r²SCAN+U predicts that AgNiF3 (silver nickel fluoride) (R-3c, rhombohedral) has a density of 6.10 g/cc.
r²SCAN gives YPd2Al3 (P6/mmm) a density of 6.08 g/cc, an E_hull (compound itself excluded from the hull) of -35 meV atom⁻¹, a cohesion energy of 4.76 eV atom⁻¹ and a total DOS at the Fermi energy of 0.38 per eV per atom.
r²SCAN+rVV10 predicts that LuZnScTe4 (C2/m) has a formation energy per atom of -1.15 eV atom⁻¹.
r²SCAN predicts that CoF2 (cobalt fluoride) (P-3m1, trigonal) has a formation energy per atom of -2.19 eV atom⁻¹. When CoF2 (P42/mnm) is measured, the formation enthalpy is -692 kJ/mol (single crystal, 298 K).
GGA-PBE gives NaNiF3 (Pnma) a maximum local magnetic moment of 1.58 μB, a μ_0M of 0.00 T and a lowest energy among non-FM spin configurations, referenced to FM of -105 meV per magnetic atom. As measured, it has an ordered moment of 2.2 μB (perovskite, for Ni, neutron diffraction). As measured, NaNiF3 (phase not stated) has a saturation moment per atom of 0.0118 μB (in a saturating field, 77 K, weak ferromagnetic moment of canted antiferromagnet).
HSE06+D3 predicts that NbOI2 (C2, monoclinic) has a calculated electronic band gap of 1.72 eV. Experiment gives NbOI2 (C2) an optical gap of 1.74 eV (nanostructure, 100 nm, optical absorption).
r²SCAN predicts that PbSnTe2 (lead tin telluride) (R-3m, rhombohedral) has a V/N of 33.6 Å^3/atom.
r²SCAN gives B11 TiAg (P4/nmm, tetragonal) a density of 7.55 g/cc, an E_hull (compound itself excluded from the hull) of -18 meV atom⁻¹, a cohesion energy of 3.83 eV atom⁻¹ and a total DOS at the Fermi energy of 0.33 per eV per atom.